Calculated properties

crystal  space group  case  theory  result  observed
KTaN2  Pna21  -  r2SCAN+rVV10  bulk modulus 61 GPa  -
SbAsO4  P21/m  -  r2SCAN+D3  volume 15 Å³ per atom  volume 14.65 Å³/atom (diffraction)
RhBe3  P63/mmc  -  PBE  volume 9 Å³ per atom  -
Na3Li  R-3m  -  r2SCAN  density 0.94 g/cm³; energy above competing phases 31 meV/atom; cohesive energy 1.17 eV/atom; states at Fermi level 0.47 per eV per atom  -
tetragonal Tl₂PoSe₄  I4̄2d  -  r2SCAN+rVV10  shear modulus 7.1 GPa; Young's modulus 19.6 GPa  -
rhombohedral CuFe(CN)₂  R3m  -  r2SCAN  magnetic moment 0.5 μB per atom  -
trigonal SrGa₂H₂ (strontium gallium hydride)  P3̄m1  -  r2SCAN  formation energy -0.5 eV per atom  -
orthorhombic MnFeBeB (manganese iron beryllium boride)  Pmc2₁  transition: Curie  PBE linear response, Monte Carlo  Curie temperature by linear response 1203 K  -
hexagonal Mo₅Ge₃C  P6₃/mcm  -  r2SCAN  volume 14 Å³ per atom  -
monoclinic K-Sr-Ga-Sn compound K₃SrGaSn₃  Cc  -  r2SCAN  theoretical least direct gap 0.98 eV  -
monoclinic manganese tungstate (MnWO₄)  Cc  -  r2SCAN+U  magnetic moment 0.0 μB per atom  -
orthorhombic Ba₂FeP₂ (barium iron phosphide)  Ibam  -  r2SCAN  density 4.66 g/cm³; energy above competing phases 65 meV/atom; cohesive energy 4.07 eV/atom; states at Fermi level 0.11 per eV per atom  -
KLi2Bi  Pmmn  -  r2SCAN+rVV10  formation energy -0.6 eV per atom  -
tetragonal CsAg₂Sb (cesium silver antimonide)  I4₁/amd  -  HSE06  theoretical least direct gap 1.39 eV  -
hexagonal Li₂ReI₆ (lithium rhenium iodide)  P6̄2m  -  r2SCAN+rVV10  density 5.59 g/cm³; energy above competing phases 65 meV/atom; cohesive energy 2.79 eV/atom  -
CaMo2B6  P6/mmm  -  PBE  density 5.67 g/cm³; energy above competing phases 104 meV/atom; cohesive energy 6.12 eV/atom; states at Fermi level 0.36 per eV per atom  -
orthorhombic CsCrF₅ (cesium chromium fluoride)  Immm  -  r2SCAN+U  magnetic moment 0.0 μB per atom  -
BaCaFe4O8  P-31m  -  PBEsol+DMFT at 600 K  magnetic ions' share of the states at the poorer edge of that gap 67 %  -
orthorhombic Rb₂HgSe₂ (rubidium mercury selenide)  Ibam  -  r2SCAN+rVV10  density 5.05 g/cm³; cohesive energy 2.56 eV/atom  -
Cs2AuInCl6  I4/mmm  -  r2SCAN+rVV10  formation energy -1.6 eV per atom  -
huntite-type YAB  -  -  r2SCAN  magnetic moment 0.0 μB per atom  -
PbMg2Se3  P-3m1  -  r2SCAN+rVV10  shear modulus 36.7 GPa; Young's modulus 92.1 GPa  -
orthorhombic Cs-Pt-Bi compound CsPt₃Bi  Cmcm  -  r2SCAN  volume 29 Å³ per atom  -
orthorhombic LuWN₃ (lutetium tungsten nitride)  Pna2₁  -  HSE06  theoretical band gap 2.2 eV  -